Simulation summary

* InGa3Al2N6 [No. 25], O_N defect (site 4 of 4), doped with 16.7% oxygen: r2SCAN+D3(BJ) theoretical largest energy gap near the Fermi level 0.986 eV, theoretical energy separation between the highest filled and lowest empty states 0.000 eV
* In2Ga2SnO8 [No. 12]: DD-RSH-CAM theoretical largest energy gap near the Fermi level 4.611 eV, theoretical energy separation between the highest filled and lowest empty states 4.611 eV
* wurtzite gallium arsenide: RS-DDH theoretical largest energy gap near the Fermi level 1.153 eV, theoretical energy separation between the highest filled and lowest empty states 1.153 eV; vs measured: GaAs (phase not stated): band gap = 1.43 eV (low-temperature grown)
* Ba3W2O9 [No. 167]: DD-RSH-CAM theoretical largest energy gap near the Fermi level 6.659 eV, theoretical energy separation between the highest filled and lowest empty states 6.659 eV
* LiMgInO3 [No. 44], S_O defect (site 3 of 3), 1-in-15 replacement: HSE06 theoretical largest energy gap near the Fermi level 3.643 eV, theoretical energy separation between the highest filled and lowest empty states 3.643 eV
* magnesium hexafluorostannate (MgSnF6) [No. 148], Si_Sn defect, 1-in-4 replacement: HSE06 theoretical largest energy gap near the Fermi level 7.268 eV, theoretical energy separation between the highest filled and lowest empty states 7.268 eV
* MgVO2 [No. 12], neutral Li_i defect, 32 atoms per supercell: HSE06 theoretical largest energy gap near the Fermi level 1.977 eV, theoretical energy separation between the highest filled and lowest empty states 0.000 eV
* ordered YSc0.5In0.5N2 [No. 12], neutral V_Y defect (site 1 of 2), 32 atoms per supercell: PBEsol (remark: doubtful: the moment doesn't fit the electron count, so bands are partly filled on this k-mesh) theoretical largest energy gap near the Fermi level 1.338 eV, theoretical energy separation between the highest filled and lowest empty states 0.000 eV
* wurtzite gallium phosphide, Bi_Ga defect, doped with 4.17% bismuth: HSE06 theoretical largest energy gap near the Fermi level 1.243 eV, theoretical energy separation between the highest filled and lowest empty states 1.243 eV; vs measured: GaP (P63mc): band gap = 2.19 eV (nanostructure, film, 10 K, photoluminescence excitation)
* β-aluminum titanate [No. 63], Fe_Ti defect, 1-in-6 replacement: HSE06 theoretical largest energy gap near the Fermi level 2.519 eV, theoretical energy separation between the highest filled and lowest empty states 2.519 eV, M_tot per cell 4 μB, highest spin magnetic moment among all atomic sites 3.339 μB
* SrLa2ZrO6 [No. 146], neutral Sr_La defect (site 1 of 2), 70 atoms per supercell: HSE06 theoretical largest energy gap near the Fermi level 5.462 eV, theoretical energy separation between the highest filled and lowest empty states 0.081 eV, M_tot per cell 1 μB, highest spin magnetic moment among all atomic sites 0.155 μB
* ScBi3Sb2Te9 [No. 156], neutral Cu_i defect, 45 atoms per supercell: rVV10 theoretical largest energy gap near the Fermi level 0.300 eV, theoretical energy separation between the highest filled and lowest empty states 0.000 eV
* MgZn6O7 [Imm2], neutral O vacancy (site 2 of 4), 28-atom cell: PBE0 theoretical largest energy gap near the Fermi level 2.792 eV, theoretical energy separation between the highest filled and lowest empty states 2.792 eV
* ordered Cd0.25Hg0.5Zn0.25Te [No. 111], neutral Zn_Hg defect, 32 atoms per supercell: HSE06 theoretical largest energy gap near the Fermi level 0.931 eV, theoretical energy separation between the highest filled and lowest empty states 0.931 eV
* ordered In0.75Ga0.25Se0.5S0.5 [No. 8], neutral S_i defect, 24 atoms per supercell: HISS theoretical largest energy gap near the Fermi level 2.250 eV, theoretical energy separation between the highest filled and lowest empty states 2.250 eV
* chalcopyrite magnesium germanium arsenide, Ta_Ge defect, 1-in-8 replacement: AK13 theoretical largest energy gap near the Fermi level 0.604 eV, theoretical energy separation between the highest filled and lowest empty states 0.594 eV
* GaAlN2 [P4/nmm]: HSE06 theoretical largest energy gap near the Fermi level 3.464 eV, theoretical energy separation between the highest filled and lowest empty states 3.464 eV
* Ba2ZnSi2SO6 [No. 1], far configuration: HSE06 theoretical largest energy gap near the Fermi level 5.103 eV, theoretical energy separation between the highest filled and lowest empty states 5.103 eV, E_int of the pair (< 0 for attraction) 0.479 eV
* Rb2AgCoCl6 [No. 225]: MS1 theoretical largest energy gap near the Fermi level 1.356 eV, theoretical energy separation between the highest filled and lowest empty states 1.356 eV
* HfSn2GeO8 [P-4m2], S substituting for O (next to 1 Hf and 2 Sn), 1 in 16: DD-PBE0 theoretical largest energy gap near the Fermi level 3.358 eV, theoretical energy separation between the highest filled and lowest empty states 3.358 eV
* Na2H4NiSe2O10 [No. 2], Cl_O defect (site 4 of 5), 1-in-20 replacement: HSE06 theoretical largest energy gap near the Fermi level 2.202 eV, theoretical energy separation between the highest filled and lowest empty states 1.859 eV, M_tot per cell 5 μB, highest spin magnetic moment among all atomic sites 1.782 μB
* Mg2PbMnO6 [No. 146], Ta_Pb defect, 1-in-4 replacement: HSE06 theoretical largest energy gap near the Fermi level 2.078 eV, theoretical energy separation between the highest filled and lowest empty states 0.000 eV, M_tot per cell 13 μB, highest spin magnetic moment among all atomic sites 3.082 μB
* orthorhombic indium monosulfide [No. 58], Mg_In defect, 1-in-16 replacement: PBEsol (remark: doubtful) theoretical largest energy gap near the Fermi level 0.263 eV, theoretical energy separation between the highest filled and lowest empty states 0.000 eV; vs measured: undoped InS (Pnnm): band gap = 1.9 eV (single crystal, 300 K, optical measurements)
* Sn3O4 [P21/c]: r2SCAN+rVV10 theoretical largest energy gap near the Fermi level 2.076 eV, theoretical energy separation between the highest filled and lowest empty states 2.076 eV; vs measured: Sn3O4 (P21/c): band gap = 2.61 eV (nanostructure, diffuse reflectance)